Calculated properties

Nb₄B₇C (P6̄m2, #187) was studied in HISS, where its volume equals 9.5 Å³ per atom. Within r²SCAN, NaCu₄S₄ (P3̄m1, #164) is found to have a volume of 16.7 Å³ per atom. Hf₃Zr₆N (Cmc2₁, #36) was studied in r²SCAN, where its volume equals 21.2 Å³ per atom. Within PBEsol, CoRu₃Ni₂Ga₆ (I4mm, #107) is found to have a volume of 12.6 Å³ per atom. CdGa₂SnO₆ (C2/c, #15) was studied in PBEsol, where its volume equals 13.8 Å³ per atom. CaCuSi₂ (Cmcm, #63) was studied in r²SCAN, where its volume equals 18.3 Å³ per atom. RbTlAu₂I₄ (I222, #23) was studied in PBEsol, where its volume equals 37.8 Å³ per atom. TiVO₄ (I4₁md, #109) was studied in r²SCAN, where its volume equals 10.1 Å³ per atom. Within PBEsol, InGa₄P₄As (Cm, #8) is found to have a volume of 21.6 Å³ per atom. Ag₂CuTaTe₄ (P4̄2m, #111) was studied in MS1, where its volume equals 29.9 Å³ per atom. Within MACE-MPA-0 (machine-learned potential), CrCoIr₂ (P4/mmm, #123) is found to have a volume of 13.1 Å³ per atom. Within PET-OMAD-S (machine-learned potential), LaAg₂Zn (R3̄m, #166) is found to have a volume of 22.1 Å³ per atom. Within r2SCAN+rVV10, SbS₂ (C2/m, #12) is found to have a volume of 23.9 Å³ per atom. Within r²SCAN, Hf₂C (R3̄m, #166) is found to have a volume of 16.3 Å³ per atom. Sr₂Pt₂In (C2/c, #15) was studied in PET-OMat-S (machine-learned potential), where its volume equals 25.8 Å³ per atom. When it is measured, the volume is 24.86 Å³/atom (diffraction). Sr₂Sb₂Te (I4/mmm, #139) was studied in r²SCAN, where its volume equals 33.8 Å³ per atom. Within HSE06, AuAgS4 (P2/c) is found to have a volume of 21.4 Å³ per atom. Within PBEsol, Na₃LaCl₆ (R3̄, #148) is found to have a volume of 28.1 Å³ per atom. Ca2CuF8 (C2/m) was studied in r²SCAN, where its volume equals 12.9 Å³ per atom. Within PBEsol, Pb₄CdTe₃S₂ (Imm2, #44) is found to have a volume of 29.0 Å³ per atom. Within MS-PBEl, RbLiCdTe₂ (I4̄m2, #119) is found to have a volume of 34.1 Å³ per atom. Hf₂Co₂In (P4/mbm, #127) was studied in r²SCAN, where its volume equals 16.4 Å³ per atom. Within MACE-MPA-0 (machine-learned potential), platinum ditelluride (P3̄m1, #164) is found to have a volume of 26.1 Å³ per atom. Experimentally, it has a volume of 24.43 Å³/atom (diffraction). Within PET-OMAD-S (machine-learned potential), CuAg₃Hg₂Sn₂S₄Se₄ (P1, #1) is found to have a volume of 24.7 Å³ per atom. Within GFN1-xTB (tight binding), GaAl₂PAs₂ (C2/m, #12) is found to have a volume of 17.4 Å³ per atom. Within SevenNet-0+D3(BJ) (machine-learned potential), sodium trifluorocuprate (Pnma, #62) (remark: doubtful: it relaxed to a cell whose proportions differ from the given one's by over 8%) is found to have a volume of 11.6 Å³ per atom. Within PBEsol, Zn₂Sn₂NAs₃ (P1, #1) is found to have a volume of 21.5 Å³ per atom. Within PBEsol, Pd₃Ag₈ (C2/m, #12) is found to have a volume of 16.0 Å³ per atom. Within PET-OMat-S (machine-learned potential), Ta₆Fe₇ (R3̄m, #166) is found to have a volume of 14.0 Å³ per atom. Within AM05, sulvanite Cu3VS4 (P-43m) is found to have a volume of 19.1 Å³ per atom. Measurements on it find a volume of 19.59 Å³/atom (diffraction). Within r2SCAN+D3(BJ), KMgSbCl6 (P312) is found to have a volume of 28.7 Å³ per atom. AZTS (Pmc2₁, #26) was studied in PET-OMat-S (machine-learned potential), where its volume equals 23.7 Å³ per atom.